## Ta3NiSi4 (tantalum nickel silicide) (space group Pm), As atom occupying a Si lattice site (next to 2 Ni, 3 Si and 4 Ta), 25% As
PBEsol results
DOS near EF (about ±0.4 eV): 0.471 states/eV per atom

## layered lithium niobite, (11-20) face, 5.7 Å film
LDA results
vacuum work function: 3.2 eV

## InGa2N3 (indium gallium nitride) (space group P63mc), Zn atom occupying an In lattice site, 1 in 6
MACE-MPA-0 (machine-learned potential) results
substitution energy E_sub: -0.1 eV

## ordered Ge0.5Si0.5S2 (space group I-4)
PBEsol results
average electron effective mass: 0.80 m_0

## WZ aluminum arsenide, (11-20) face, 10.0 Å film
AM05 results
remark: doubtful: it includes the strain energy of another functional's geometry
E_surf: 0.7 J m⁻²

## intermetallic PdZnAl, (110)-cut slab, about 8 Å thick, with Ga for the outermost Zn
optB86b-vdW results
vacuum work function: 4.6 eV

## ordered Hf0.25Ti0.75O2 (space group C222)
PBEsol results
enthalpy of mixing ΔH_mix from the I41/amd end members TiO2 and HfO2: 15.00 meV per atom

## Al3InP2AsSb (space group Pm)
PBEsol results
formation enthalpy: -0.3 eV per atom

## HgZn3S2Se2 (space group Cm), Al atom occupying a Zn lattice site (next to 2 S and 2 Se), 8.33% Al
PBE results
computed largest gap near EF: 0.733 eV
computed highest occupied to lowest unoccupied eigenvalue gap: 0.000 eV

## TiO2(B) (space group C2/m), (001) surface, 19.0 Å film
SevenNet-l3i5 (machine-learned potential) results
E_surf: 0.4 J m⁻²
experiment: TiO2 (rutile, P42/mnm): mean surface energy 2.2 J/m² (calorimetry)

## NbMo2 (space group P-3m1)
r2SCAN results
formation enthalpy: -0.1 eV per atom

## Ti2CN (space group P4/mmm), neutral vacancy on the C sublattice, 32-atom cell
PBE results
DOS near EF (about ±0.4 eV): 0.329 states/eV per atom

## rutile-type silica, (001) face, 8.1 Å film
PBE results
remark: doubtful: it includes the strain energy of another functional's geometry
E_surf: 2.4 J m⁻²
experiment: SiO2 (amorphous): mean surface energy 0.259 J/m² (296 K, surface enthalpy, dried precipitated silica gel, heat of solution calorimetry)

## WMoN2 (space group P3m1), (11-20) surface, 8.7 Å film
SevenNet-0 (machine-learned potential) results
E_surf: 1.1 J m⁻²

## ScNbInC (scandium niobium indium carbide) (space group P63mc)
PBEsol results
DOS near EF (about ±0.2 eV): 0.352 states/eV per atom

## ordered CdSe0.5Te0.5 (space group P3m1), (11-20) face, 4.5 Å film
HSE06@PBE results
computed energy band gap: 2.9 eV

## MoTe2 (space group P21/m), Bi substituting for Te (site 2 of 4), 6.25% Bi
SCAN results
DOS near EF (about ±0.4 eV): 0.316 states/eV per atom

## GeSe2 (space group Fdd2), (010) surface, 22.1 Å film
PBE results
EA: 4.7 eV

## SnSi4GeC6 (space group Cm)
SCAN results
average electron effective mass: 0.31 m_0

## LiAg2Cd (space group Fm-3m), (110) surface, 6.9 Å film
PBEsol results
mean NN distance: 2.721 Å
slab thickness between the outermost nuclei: 4.735 Å
minimum interatomic distance: 2.633 Å

## MgTa2O6 (space group P42/mnm)
PBE0@PBE results
computed energy band gap: 5.5 eV
experiment: band gap 4.28 eV (absorption edge in optical transmission)

## ordered GaSe0.5S0.5 (space group R3m), ultrathin sheet, 1 layer
SevenNet-0+D3(BJ) (machine-learned potential) results
energy of cleavage: 0.3 J m⁻²

## O3-type sodium chromium disulfide (space group R-3m), neutral vacancy on the S sublattice, 28-atom cell
PBEsol results
total spin moment ms of the cell: 21 μ_B
largest atomic spin magnetic moment: 2.684 μ_B

## Mo3CrN4 (space group P-6m2), (11-20) surface, 4.2 Å film
r2SCAN results
remark: doubtful
vacuum work function: 4.1 eV

## α-cesium chloride, (110) face, 11.5 Å film
PBE results
E_surf: 0.2 J m⁻²

## cubic barium zirconate, neutral vacancy on the O sublattice, 40-atom cell, from the pure elements
MACE-MPA-0 (machine-learned potential) results
E_f: 5.8 eV

## In2GaSb3 (space group I-4m2)
r2SCAN results
computed energy band gap: 0.0 eV

## cerium hexaboride (space group Pm-3m), (111) face, 4.7 Å film
PBEsol results
E_surf: 1.9 J m⁻²

## ZrNbN2 (zirconium niobium nitride) (space group P-6m2), (11-20) face, 7.6 Å film
PET-OMat-S (machine-learned potential) results
E_surf: 2.1 J m⁻²

## MgCdZnS3 (magnesium cadmium zinc sulfide) (space group P3m1), Br atom occupying a S lattice site (next to 3 Cd and 3 Zn), 1 in 12
PBEsol results
lattice parameter a: 3.707 Å
unit-cell parameter c: 9.078 Å
average distance from the dopant site to its 6 nearest neighbors: 2.769 Å
change in cell volume per atom: 2.352 %

## TaNb (space group P4/nmm)
PET-OMat-S (machine-learned potential) results
second-order elastic constant C11: 224.0 GPa
second-order elastic constant C12: 154.6 GPa
second-order elastic constant C13: 154.7 GPa
second-order elastic constant C33: 225.1 GPa
second-order elastic constant C44: -8.87 GPa

## trigonal Te (space group P3121), (0001) surface, 9.9 Å film
PBEsol+SOC results
vacuum work function: 4.6 eV
experiment: Te (P3121): work function 4.95 eV